Ba2ErSbO6 (Fm-3m): calculated and measured properties

### Lattice constant a
| source | value | notes |
|---|---|---|
| lab | 8.396 Å | experimental value quoted from Saines |
| PBEsol | 8.379 Å | calculated |

### Volume
| source | value | notes |
|---|---|---|
| lab | 14.80 Å³/atom | diffraction |
| r²SCAN | 14.8 Å³/atom | calculated |
| PBEsol | 14.71 Å³/atom | calculated |
| LDA+U | 14.33 Å³/atom | calculated |
| HSE06 | 14.71 Å³/atom | calculated |
| r2SCAN0 | 14.52 Å³/atom | calculated |
| MACE-MPA-0 (machine-learned potential) | 15.24 Å³/atom | calculated |